Computed values

Compound; Space group; Case; Functional; Remark; Result; observed
trigermanium tetranitride (Ge3N4); I-43d, cubic; -; DFT-LDA; -; "theoretical width of the largest electronic gap close to EF 1.713 eV; theoretical E_LUMO − E_HOMO 1.713 eV"; -
TaNbO5; Pmc21, orthorhombic; neutral vacant tantalum site (Va_{Ta}), 28-site supercell; MS2; -; "theoretical width of the largest electronic gap close to EF 1.157 eV; theoretical E_LUMO − E_HOMO 0.489 eV"; -
LaYScAlO6; R3, rhombohedral; -; DFT (r2SCAN); -; "theoretical width of the largest electronic gap close to EF 5.083 eV; theoretical E_LUMO − E_HOMO 5.083 eV"; -
beta-trisilicon tetranitride; -; carbon replacing nitrogen (C_{N}) (site 1 of 2), 1 in every 16 substituted; HSE06@PBE; -; "theoretical width of the largest electronic gap close to EF 3.193 eV; theoretical E_LUMO − E_HOMO 1.893 eV; total magnetic moment per cell 1 Bohr magnetons; maximum spin magnetic moment on a single atom 0.225 Bohr magnetons"; undoped Si3N4 (amorphous): band gap = 4.8 eV (photoelectron spectroscopy)
Bi2Sb2SeTe5; -; neutral vacant bismuth site (Va_{Bi}) (next to 2 Se and 4 Te) in a sheet, 20-site supercell; DFT (PBEsol); -; "theoretical width of the largest electronic gap close to EF 0.210 eV; theoretical E_LUMO − E_HOMO 0.000 eV"; -
Sb2Te3; -; neutral Sb vacancy in a sheet, 35-atom cell; WC; -; "theoretical width of the largest electronic gap close to EF 0.744 eV; theoretical E_LUMO − E_HOMO 0.000 eV"; -
2H-WSe2; P63/mmc; -; PBE+D3(BJ); -; "theoretical width of the largest electronic gap close to EF 0.866 eV; theoretical E_LUMO − E_HOMO 0.866 eV"; band gap = 1.2 eV (layer-type)
Sc3In2AlN6; P4mm, tetragonal; -; LAK; -; "theoretical width of the largest electronic gap close to EF 0.905 eV; theoretical E_LUMO − E_HOMO 0.905 eV"; -
TiGeO4; Cmmm, orthorhombic; indium replacing germanium (In_{Ge}), 1 in every 4 substituted; mBJ; -; "theoretical width of the largest electronic gap close to EF 2.668 eV; theoretical E_LUMO − E_HOMO 0.000 eV"; -
MoSSe; P3m1, trigonal; -; HSE06@PBE; -; "theoretical width of the largest electronic gap close to EF 1.021 eV; theoretical E_LUMO − E_HOMO 1.021 eV"; MoSSe (P3m1): optical gap = 1.68 eV (film, 1 layer, photoluminescence)
Ba2ZrTiO6; Fm-3m; neutral Ba vacancy, 40-atom cell; HSEsol; doubtful: the moment doesn't fit the electron count, so bands are partly filled on this k-mesh; "theoretical width of the largest electronic gap close to EF 3.734 eV; theoretical E_LUMO − E_HOMO 0.000 eV; total magnetic moment per cell 1 Bohr magnetons; maximum spin magnetic moment on a single atom 0.056 Bohr magnetons"; undoped Ba2ZrTiO6 (alloy, Pm-3m): band gap = 3.3 eV (diffuse reflectance)
InGaS2; P-6m2, hexagonal; -; hybrid DFT (HSE06); -; "theoretical width of the largest electronic gap close to EF 1.914 eV; theoretical E_LUMO − E_HOMO 1.914 eV"; -
Ge2Si5; C2/m, monoclinic; neutral antisite germanium on the silicon sublattice (Ge_{Si}) (site 2 of 5), 42-site supercell; DFT (PBE); -; "theoretical width of the largest electronic gap close to EF 0.565 eV; theoretical E_LUMO − E_HOMO 0.565 eV"; -
Al4PAs3; R3m, rhombohedral; gallium replacing aluminum (Ga_{Al}) (site 1 of 4), +3% equibiaxial strain in (0001) ∥ cubic {111}, replacing 1 in every 16; PBE0@PBE; doubtful; theoretical width of the largest electronic gap close to EF 2.448 eV; -
CuInGeSe4; I-4, tetragonal; neutral antisite copper on the indium sublattice (Cu_{In}), 35-site supercell; DFT (PBE); -; "theoretical width of the largest electronic gap close to EF 0.730 eV; theoretical E_LUMO − E_HOMO 0.000 eV"; undoped CuInGeSe4 (tetragonal): band gap = 1.23 eV
Sn3Si3N8; Pm; -; HSE06@PBE; -; "theoretical width of the largest electronic gap close to EF 2.835 eV; theoretical E_LUMO − E_HOMO 2.835 eV"; -
Y2H6P3F3; P321, trigonal; neutral vacant hydrogen site (Va_{H}), 42-site supercell; HSE06@PBE; -; "theoretical width of the largest electronic gap close to EF 1.845 eV; theoretical E_LUMO − E_HOMO 1.839 eV; total magnetic moment per cell 1 Bohr magnetons; maximum spin magnetic moment on a single atom 0.278 Bohr magnetons"; -
LaYAl2O6; Imm2, orthorhombic; -; PBE0@PBE; -; "theoretical width of the largest electronic gap close to EF 6.723 eV; theoretical E_LUMO − E_HOMO 6.723 eV"; -
InGa2Al3N6; P3m1; neutral Ga vacancy (site 1 of 2), 36-atom cell; hybrid DFT (HSE06); -; "theoretical width of the largest electronic gap close to EF 0.450 eV; theoretical E_LUMO − E_HOMO 0.000 eV; total magnetic moment per cell 3 Bohr magnetons; maximum spin magnetic moment on a single atom 0.597 Bohr magnetons"; -
orthorhombic tridymite (silicon(IV) oxide); C2221, orthorhombic; -; DFT (PBE); -; "theoretical width of the largest electronic gap close to EF 5.592 eV; theoretical E_LUMO − E_HOMO 5.592 eV"; SiO2 (amorphous, fused silica): band gap = 8.9 eV
Ga3AlN4; Amm2, orthorhombic; neutral vacant nitrogen site (Va_{N}) (next to 4 Ga), 32-site supercell; hybrid DFT (HSE06); doubtful; "theoretical width of the largest electronic gap close to EF 2.796 eV; total magnetic moment per cell 0.000 Bohr magnetons; maximum spin magnetic moment on a single atom 0.000 Bohr magnetons"; Al0.25Ga0.75N (alloy, amorphous): optical gap = 4.1 eV (film, from transmission cutoff near 300 nm, UV-visible transmission)
CdZn2O3; P3m1, trigonal; -; hybrid DFT (HSE06); -; "theoretical width of the largest electronic gap close to EF 1.402 eV; theoretical E_LUMO − E_HOMO 1.402 eV"; -
CdZn3S2Te2; Cmm2, orthorhombic; gallium replacing zinc (Ga_{Zn}) (site 2 of 2), -2% equibiaxial strain parallel to (010), a {100} plane of the underlying tetragonal lattice, Ga doping level 8.33%; mBJ; -; "theoretical width of the largest electronic gap close to EF 1.442 eV; theoretical E_LUMO − E_HOMO 0.000 eV"; -
Li5Cl4Br; I4/mmm, tetragonal; neutral antisite bromine on the chlorine sublattice (Br_{Cl}) (site 2 of 2), 50-site supercell; PBE0@PBE; -; "theoretical width of the largest electronic gap close to EF 7.869 eV; theoretical E_LUMO − E_HOMO 7.869 eV"; -